Calculated properties

Ti₃La₄O₁₂ (P2₁/c, No. 14) by r2SCAN → shear modulus 60 GPa, Young's modulus 150 GPa
PtNiSi (P6̄2m, No. 189) by r2SCAN → bulk modulus 229 GPa
Ga₄Zr₁₄Sc₂CsSi₁₀Sb₂ (Cmmm, No. 65) by r2SCAN → formation energy -0.88 eV per atom
ZnBeO2 (P41212), ion: O, by: vacancy, directions: 3 by r2SCAN (on a learned potential's structures, which DFT didn't relax again where its forces were small, with any size correction from that potential's own relaxations) → migration barrier for O by vacancies in all three directions 1.19 eV
NaRb₂ (P6₃/mmc, No. 194) by r2SCAN+rVV10 → formation energy 0.06 eV per atom
Al₉InMg₅Te₂₀ (I4̄, No. 82) by r2SCAN+rVV10 → volume 32.5 Å³ per atom
2H-SnS2 (P-3m1) by evGW0 → calculated band gap 2.69 eV [experiment: band gap 2.1 eV (berndtite)]
Ti2TaPbC2Sb (P21/m) by r2SCAN → volume 17.2 Å³ per atom
CuNaRbP (Pmmn, No. 59), (010) surface by r2SCAN → surface energy 0.13 J/m²
Mo₇Si₁₅BAsO₄₈ (P1, No. 1) by r2SCAN+U (remark: the magnetic order is undecided) → largest atomic moment 1.06 μB, magnetisation 0.03 T, lead of parallel spins over the best other order -6 meV per magnetic atom
ilmenite BiNaO₃ (R3̄, No. 148) by an optimally tuned hybrid with spin-orbit coupling → calculated band gap 3.17 eV [experiment: optical gap 2.6 eV (at an unstated temperature)]
Ga₃IrNi (P3m1, No. 156) by r2SCAN → formation energy -0.43 eV per atom
PtNiW (Pmmn, No. 59) by r2SCAN (remark: with spin-orbit coupling) → energy above competing phases 54 meV/atom
μ-Fe₆Ta₇, (112̄0) surface by r2SCAN → surface energy 2.89 J/m²
Mg2GeO4 (Fd-3m), (210) surface by r2SCAN → surface energy 1.92 J/m²
La₂NaSb₃O₁₁ (Pn3̄, No. 201) by r2SCAN → bulk modulus 125 GPa
TaLi₃O₄ (I4̄3m, No. 217) by r2SCAN → calculated band gap 5.03 eV [experiment: TaLi3O4 (alloy, Fm-3m): band gap 4.65 eV]
InMg₆LiS₈ (Fm3̄m, No. 225) by r2SCAN → density 3.04 g/cm³, energy above competing phases 15 meV/atom, cohesive energy 3.89 eV/atom
Al₈AgY₂₃O₄₈ (P1, No. 1) by r2SCAN → formation energy -3.61 eV per atom
YBiTeO6 (P212121), (102) surface by r2SCAN → surface energy 0.86 J/m²
TaHf₂Sc₂Si₃ (Cmcm, No. 63), (001) surface by PBEsol → work function 3.22 eV
W₈Nb₈GaInCs₆O₄₈ (P1, No. 1) by r2SCAN+U → volume 15.8 Å³ per atom
MoNbTi (P3m1, No. 156), (011̄2) surface by r2SCAN → surface energy 2.48 J/m²
WTaCsN₄ (P31m, No. 157) by r2SCAN+rVV10 → net magnetic moment 0.00 μB per atom
Pd₆Ni₆Y₅ (Imm2, No. 44) by r2SCAN → volume 17.5 Å³ per atom
Sc₅AsS₆ (P1, No. 1) by r2SCAN → net magnetic moment 0.00 μB per atom
Cu₂Cs₃Br₅ (Pnma, No. 62) by r2SCAN+rVV10 → formation energy -1.39 eV per atom
Nb₄Ca₃O₁₂F₂ (C2/c, No. 15) by r2SCAN → shear modulus 54 GPa, Young's modulus 139 GPa
Zn₃Cu₂SiS₆ (Cm, No. 8) by HSE06 → calculated band gap 2.63 eV
BeB2O4 (Cc) by r2SCAN → volume 7.1 Å³ per atom
AuCs₂ (P6₃/mmc, No. 194), (112̄1) surface by r2SCAN+rVV10 → surface energy 0.06 J/m²
PaOI₃ (Cmcm, No. 63) by r2SCAN+rVV10 → shear modulus 15 GPa, Young's modulus 39 GPa